## ZnRhIrSi (F-43m)
PET-MAD-S 1.6 (machine-learned potential) results
bulk modulus: 227 GPa

## NbAs (I41md)
MS-B86bl results
volume: 17.3 Å³/atom
experiment: volume = 17.39 Å³/atom (diffraction)

## Mg2CaP2 (P-3m1)
DFT (LDA) results
elastic Debye temperature: 523.5 K

## AlInPd2Pt2Ti2 (P-4m2)
DFT-r2SCAN results
remark: without LO-TO splitting
highest zone-center phonon: 301 cm-1

## Ag2SrBaP2 (P-3m1), (0001) plane strained biaxially by -3.6%
PBEsol+SOC results
calculated band gap: 0.00 eV

## TaNbV3 (Cm)
DFT-PBEsol results
remark: without LO-TO splitting
highest zone-center phonon: 227 cm-1

## Mg2SrTeO6 (R-3), at 5 gigapascals
r2SCAN+D4 results
volume: 12.2 Å³/atom

## Sn2ZrSe6 (P-3m1)
rev-vdW-DF2 results
formation energy: -0.66 eV/atom

## PdSbAs (Pmn21), +1.6% equibiaxial strain in (001), other strain components zero
DFT-r2SCAN results
lowest optical phonon at the zone centre (negative if imaginary): 82.73 cm⁻¹

## Rh2Zr2AsP (P-4m2)
optB88-vdW results
elastic Debye temperature: 344.7 K

## CsCl-type InPd, uniaxially strained by +1.6% along [110], zero transverse strain
DFT-PBEsol results
calculated band gap: 0.00 eV
experiment: unstrained InPd (B2, Pm-3m): band gap = 0 eV (a metal, no gap)

## Zn5Y (F-43m)
DFT-PBEsol results
density of states within about 0.2 eV of the Fermi level: 0.378 states/eV per atom

## spinel V2MgO4, (001) plane strained biaxially by +3%
DFT-PBEsol results
remark: not the ground state
magnetic moment: 0.56 μB/atom

## Na2LiRbSeS (Imm2)
r2SCAN+SOC results
calculated smallest direct gap: 2.374 eV

## ditin trioxide (R-3), (0001) plane strained biaxially by +2.4%
r2SCAN+rVV10 results
mean in-plane stress, positive in tension: 4.487 GPa

## Nb2CN (Pmmn)
r2SCAN+SOC results
volume: 11.0 Å³/atom